First-principles data

1. Ge4H, freestanding sheet, F substituted for the outermost H atoms: PBEsol mean distance to the nearest neighbour 2.168 Å, height between the outermost atoms 13.98 Å, distance from a replaced site to the nearest atom of the rest of the film 1.749 Å
2. InGa5Se4S2 in Cm, #8, freestanding sheet, 2-layer: r²SCAN+D3(BJ) (remark: doubtful) electron affinity 3.86 eV
3. Ga2AlPAs2 in Imm2, #44, (0 1 0) surface plane, 17.8 Å thick: LDA (remark: doubtful: it includes the strain energy of another functional's geometry) surface energy 0.82 J/m2
4. silicon-XII, (11-20) surface plane, H-terminated 7.1 Å slab: PBE ionization energy 4.87 eV
5. SnPb3Ge4Si4 in P1: vdW-DF-C09 energy of formation 0.22 eV/atom
6. Sc2GeHfO7 in Cm, #8, (0 1 0) surface plane, 8.8 Å thick: HSEsol calculated smallest direct gap 5.569 eV
7. intermetallic Co2NiCu in C2/m, #12: PBEsol volume 10.6 Å³/atom
8. scandium tantalate (ScTaO4) in I-4m2, #119: LDA (remark: doubtful: it includes the strain energy of another functional's geometry) energy of formation -3.55 eV/atom
9. Pb5S4Se in I4/mmm, #139: vdW-DF-C09 (remark: doubtful: it includes the strain energy of another functional's geometry) energy of formation -0.69 eV/atom
10. Mg2SnBr6 (magnesium tin bromide) in C2/m, #12, freestanding sheet, 1-layer slab: TPSS calculated smallest direct gap 3.388 eV
11. B2 TiRu in Pm-3m, (110) surface, 10.9 Å film: PBEsol density of states within about 0.2 eV of the Fermi level 0.697 states/eV per atom
12. HgTeWO6 in P-421m, #113, (1 0 0) surface plane, 5.3 Å thick: PBE ionization energy 7.32 eV
13. GaAlP2 in P3m1: PET-OMat-S (machine-learned potential) energy of formation -0.52 eV/atom
14. Pb2SSe in R-3m, (11-20) surface, 8.5 Å film: HSE06 calculated band gap 1.79 eV; vs experiment: bulk PbS0.5Se0.5 (alloy, Fm-3m): band gap 0.33 eV (300 K)
15. Mg5CdO6 (magnesium cadmium oxide) in C2/m, #12, (1 0 0) surface plane, 13.9 Å thick: r2SCAN (remark: doubtful: it includes the strain energy of another functional's geometry) surface energy 2.49 J/m2
16. Cu3TaSe3S in R3m, #160: PET-OMat-S (machine-learned potential) energy of formation -0.55 eV/atom